First-principles data

## Na1 Nb1 O2 [P-6m2]
DFT-r2SCAN results
atomic volume: 11 Å³/atom
observed: Na1 Nb1 O2 (P63/mmc): volume 11.01 Å³/atom (diffraction)

## Li1 O4 Tl2 V1 [I-4]
DFT-r2SCAN results
atomic volume: 16 Å³/atom

## Au1 Bi1 Rb6 Te1 [Imm2]
r2SCAN+rVV10 results
atomic volume: 51 Å³/atom

## TiNF [I41md]
DFT-HSE06 results
atomic volume: 12 Å³/atom

## Cs1 O2 Tl1 [I-42d]
HSE06+D3 results
atomic volume: 21 Å³/atom

## Cu1 F9 Tl7 [C2/m]
DFT-r2SCAN results
atomic volume: 20 Å³/atom

## CoSbS (cobalt antimony sulfide) [P2_13]
DFT-r2SCAN results
atomic volume: 17 Å³/atom
observed: CoSbS (Pmn21): volume 17.15 Å³/atom (diffraction)

## Ba1 Bi1 Na1 [P6_3mc]
DFT-PBE results
atomic volume: 37 Å³/atom
observed: Ba1 Bi1 Na1 (P-62m): volume 36.16 Å³/atom (diffraction)

## RbLi4Br5 [P21]
DFT-PBE results
atomic volume: 30 Å³/atom

## Be1 Fe2 Si1 [Fm-3m], nonmagnetic calculation
DFT-r2SCAN results
atomic volume: 10 Å³/atom

## CsRbPt [F-43m]
DFT-r2SCAN results
atomic volume: 43 Å³/atom

## Pt(IO3)2 [P-1]
r2SCAN+D4 results
atomic volume: 15 Å³/atom

## Ac2 Ag1 Po4 Rb1 [Cmcm]
r2SCAN+rVV10 results
atomic volume: 41 Å³/atom

## NaBa2LaTe4 [I-42d], no spin
r2SCAN+rVV10 results
atomic volume: 37 Å³/atom

## Ba2 La1 O6 Ta1 [P2_1]
DFT-HSE06 results
atomic volume: 16 Å³/atom

## SbOF [P213]
DFT-PBE results
atomic volume: 18 Å³/atom
observed: SbOF (Pnma): volume 16.62 Å³/atom (diffraction)

## Cs4 Mn1 Pb1 Te4 [I-4]
DFT-PBE results
atomic volume: 47 Å³/atom

## GdLuS3 [Pnma]
DFT-r2SCAN results
atomic volume: 23 Å³/atom

## Cr2 O8 Pb1 Rb2 [R-3m]
DFT-r2SCAN results
atomic volume: 16 Å³/atom

## Gd3 Ni2 [C2/m]
DFT-r2SCAN results
atomic volume: 23 Å³/atom
observed: volume 23.18 Å³/atom (293 K, diffraction)

## Ba1 O12 Rb4 U3 [R-3m]
r2SCAN+rVV10 results
atomic volume: 17 Å³/atom

## Cl4 Fe1 Rb2 [Fmmm]
r2SCAN+U+rVV10 results
atomic volume: 28 Å³/atom

## ThMg2 [Fd-3m]
DFT-r2SCAN results
atomic volume: 26 Å³/atom
observed: volume 26.23 Å³/atom (diffraction)

## KMnCl3 (potassium manganese chloride) [Pm-3m]
r2SCAN+rVV10 results
atomic volume: 24 Å³/atom